Task: estimate the MACE-MPA-0 (machine-learned potential) result for InAl3SbAs3 (Cm).
Answer: volume 26 Å³/atom

Task: estimate the Stillinger-Weber (force field) result for CdZnTe2 (P3m1) (external pressure of 1.5 GPa).
Answer: volume 30 Å³/atom

Q: What does PET-OMAD-S (machine-learned potential) give for hexagonal GaN (+2% equibiaxial strain in (0001))?
A: The volume is 12 Å³/atom.
Measurements on unstrained GaN (P63mc) find a volume of 11.52 Å³/atom (diffraction).

Q: What does GFN1-xTB (tight binding) give for AlGa3O6 (R3)?
A: The volume is 10 Å³/atom.

Q: What does r²SCAN give for In2SeS (Pmn21) (+0.8% biaxial strain in the (001) plane)?
A: The volume is 27 Å³/atom.

Task: estimate the GGA-PBEsol result for HfTi3Si4 (Pmmm) (+4.5% equibiaxial strain in (001)).
Answer: volume 16 Å³/atom

Task: estimate the RPBE result for Ta2O5 (Cmmm) (uniaxially strained by +3% along [001]).
Answer: volume 15 Å³/atom
Measurements on unstrained Ta2O5 (Pmmm) find a volume of 12.73 Å³/atom (diffraction).

Task: estimate the GGA-PBEsol result for 4H-ZnSe (P63mc) (+1.2% equibiaxial strain in (0001)).
Answer: volume 23 Å³/atom
In the lab, unstrained ZnSe (F-43m) shows a volume of 22.76 Å³/atom (diffraction).

Q: What does GGA-PBEsol give for antifluorite Be2C (uniaxially strained by -0.75% along [111])?
A: The volume is 7 Å³/atom.
In experiments on unstrained Be2C (Fm-3m), the volume is 6.77 Å³/atom (diffraction).

Task: estimate the LAK result for W7Nb (P-4m2) (uniaxially strained by +0.8% along [100]).
Answer: volume 17 Å³/atom

Q: What does CHGNet 0.3.0 (machine-learned potential) give for Hf3Si3N8 (R3) (uniaxially strained by +0.5% along [1-100])?
A: The volume is 12 Å³/atom.

Q: What does AM05 give for Hf3ZrN2 (Amm2) (external pressure of 5 GPa)?
A: The volume is 15 Å³/atom.

Task: estimate the GGA-PBEsol result for Pb5HgS3Te3 (P3m1).
Answer: volume 36 Å³/atom

Task: estimate the SCAN result for VWSi2 (Pmmm).
Answer: volume 13 Å³/atom

Task: estimate the r²SCAN result for Al2InGaSe6 (P-3m1).
Answer: volume 24 Å³/atom

Q: What does GGA-PBE give for NiAl (P-6m2)?
A: The volume is 13 Å³/atom.
Experiment gives NiAl (Pm-3m) a volume of 11.96 Å³/atom (diffraction).